{"formula": "C18H9Cl3FeI2", "sg": "P-1", "xc": "r²SCAN+rVV10", "C–H nearest-neighbor distance [Å]": 1.08, "C–C nearest-neighbor distance [Å]": 1.21, "C–Cl nearest-neighbor distance [Å]": 1.72, "Fe–C nearest-neighbor distance [Å]": 2.02, "C–I nearest-neighbor distance [Å]": 2.08}
{"formula": "LaNbRuGe2", "sg": "I-4m2", "xc": "r²SCAN", "ρ_calc [g/cm^3]": 8.03}
{"formula": "Mn3F8", "sg": "Cc", "xc": "r²SCAN+U+rVV10", "bulk modulus K [GPa]": 30}
{"formula": "V2ZnO6", "sg": "Amm2", "xc": "HSE", "computed smallest valence-to-conduction band separation at the same k-point [eV]": 3.33, "computed fundamental gap including spin–orbit effects [eV]": 3.30, "measured": "V2ZnO6 (C2/m): smallest direct gap = 2.6 eV (powder, diffuse reflectance), band gap = 2.09 eV (powder, diffuse reflectance)"}
{"formula": "Bi2IrS4Br", "sg": "C2/m", "xc": "HSE", "computed smallest valence-to-conduction band separation at the same k-point [eV]": 2.20, "computed fundamental gap including spin–orbit effects [eV]": 1.33, "computed lowest direct bandgap including spin-orbit interaction [eV]": 1.75}
{"formula": "C12H10Li2O6", "sg": "C2/c", "xc": "r²SCAN+rVV10", "stiffness coefficient c11 [GPa]": 139, "stiffness coefficient c12 [GPa]": 8.5, "stiffness coefficient c13 [GPa]": 15.8, "stiffness coefficient c22 [GPa]": 33.9, "stiffness coefficient c23 [GPa]": 18.7, "stiffness coefficient c33 [GPa]": 30.3}
{"formula": "Am2CaBa3O9", "sg": "P-3m1", "xc": "r²SCAN", "electron effective mass m* [m_0]": 21.00}
{"formula": "Cu2Pd5Te", "sg": "I4/mmm", "xc": "r²SCAN", "mean Bader charge on palladium atoms [e]": -0.17, "mean Bader charge on copper atoms [e]": 0.28, "mean Bader charge on tellurium atoms [e]": 0.29}
{"formula": "ZnPd9Sb2", "sg": "P4/mmm", "xc": "r²SCAN", "per-atom electron population of the occupied Sb(5p) states": 3.0, "Sb 5p-band center vs. EF (occupied states) [eV]": -4.89}
{"formula": "Np2RbF7", "sg": "Cmmm", "xc": "r²SCAN", "ΔEf [eV per atom]": -3.84}
{"formula": "CeTl3Te3", "sg": "P21/m", "xc": "r²SCAN+rVV10", "mean Bader atomic volume of thallium [Å^3]": 36.5, "mean Bader atomic volume of cerium [Å^3]": 23.0, "mean Bader atomic volume of tellurium [Å^3]": 43.6}
{"formula": "Cr3MnNa3O8", "sg": "R-3m", "xc": "r²SCAN+U", "Mn–O nearest-neighbor distance [Å]": 1.92, "Cr–O nearest-neighbor distance [Å]": 2.00, "Na–O nearest-neighbor distance [Å]": 2.35}
{"formula": "TiZrI6", "sg": "C2/m", "xc": "r²SCAN+U+rVV10 shifted to the HSE06 gap", "c-axis refractive index at 589 nm": 1.24, "a-axis refractive index at 589 nm": 2.47, "index of refraction for b-polarized light (589 nm)": 2.52}
{"formula": "C3H7MgNO7", "sg": "P212121", "xc": "r²SCAN+rVV10", "electron effective mass m* [m_0]": 5.80}
{"formula": "Al2Ni9V", "sg": "P4/mmm", "xc": "r²SCAN", "imaginary part of the interband dielectric function at 3 eV": 13, "imaginary part of the interband dielectric function at 5 eV": 5.9}
{"formula": "PtBe2Br8", "sg": "C2/m", "xc": "r²SCAN+rVV10", "energy above hull (E_hull) [meV atom⁻¹]": 24, "energy of cohesion [eV per atom]": 3.08, "ρ_calc [g/cm^3]": 4.83, "ΔEf with SOC [eV per atom]": -0.736}